r2SCAN predicts that Li6AlMoO7F (F-43m) has a cell volume per atom of 7.7 Å³/atom.
r²SCAN+rVV10 predicts that F6PbPt (No. 166) has a formation enthalpy of -2.01 eV atom⁻¹.
r²SCAN+U predicts that Cs2Co2O5 (C2) has a magnetic moment of 0.00 μ_B/atom.
PBE gives bismuth orthophosphate (No. 88) a formation enthalpy of -1.85 eV atom⁻¹. Measurements on BiPO4 (monoclinic, P21/c) find a formation enthalpy of -1173 kJ/mol, or -2.026 eV/atom.
PBEsol+DMFT at 600 K gives Ac2CoMnO6 (C2/m) (double counting: following, kelvin: 600) a relative DMFT spectral weight of the magnetic ions at the poorer gap edge (taken as 0 for no gap or a gap set by a wide band) of 6 %.
r²SCAN+rVV10 predicts that Bi2O7Te2Th3 (No. 164) has a cell volume per atom of 18.9 Å³/atom.
rev-vdW-DF2 predicts that phosphorus nitride dichloride (No. 33) has a formation enthalpy of -0.66 eV atom⁻¹. When P4N4Cl8 (phase not stated) is measured, the formation enthalpy is -259.2 kcal/mol (relative to white phosphorus).
r²SCAN+D4 gives FH4P (No. 160) a magnetic moment of 0.00 μ_B/atom.
r2SCAN gives strontium zirconium trioxide (No. 167) a magnetic moment of 0.00 μ_B/atom.
r²SCAN+U predicts that TiTcO4 (P21/c) has a formation enthalpy of -2.52 eV atom⁻¹.
r²SCAN+rVV10 gives K2Na2Zn2PbGe (Pmmn) a magnetic moment of 0.00 μ_B/atom.
r2SCAN predicts that AlHO5S (No. 15) has a magnetic moment of 0.00 μ_B/atom.
r²SCAN+rVV10 with independent particles and HSE06's gap, at long wavelengths predicts that AuCsSe3 (No. 15) (gap: HSE06, wavelength: 589, thickness: 500) has a static refractive index in the independent-particle approximation of 2.62 and a static birefringence Δn (IPA) of 0.385.
r²SCAN+rVV10 gives AlLiSiTe4 (No. 82) a mass per unit volume of 4.45 g/cm³, an energy relative to competing phases of 12 meV/atom and a cohesive energy per atom of 3.38 eV atom⁻¹.
r2SCAN gives Li2O2 (Pnnm) a calculated energy band gap of 3.67 eV. In the lab, Li2O2 (P63/mmc) shows an optical gap of 3.0 eV (powder, 295 K, UV/Vis diffuse reflectance).
r2SCAN predicts that elemental tantalum (No. 223) has a formation enthalpy of 0.02 eV atom⁻¹.
r2SCAN gives Cu3WO6 (P1) a cell volume per atom of 12.2 Å³/atom. Experiment gives Cu3WO6 (Pa-3) a volume of 11.75 Å³/atom (diffraction).
r2SCAN gives CaO13U4 (No. 2) a K0 of 64 GPa.
PBE predicts that BPTa (No. 62) has a formation enthalpy of -0.41 eV atom⁻¹.
r²SCAN+rVV10 gives copper diiodide (No. 164) a formation enthalpy of -0.09 eV atom⁻¹.
r²SCAN+U gives CsFe2O4 (No. 2) a calculated energy band gap of 0.57 eV.
r2SCAN predicts that thallium tetrathiophosphate (No. 217) has a magnetic moment of 0.00 μ_B/atom.
r²SCAN+rVV10 predicts that BaNi2Ge2 (I4/mmm) has a cell volume per atom of 19.9 Å³/atom.
r2SCAN gives CNbReW (No. 129) a cell volume per atom of 13.3 Å³/atom.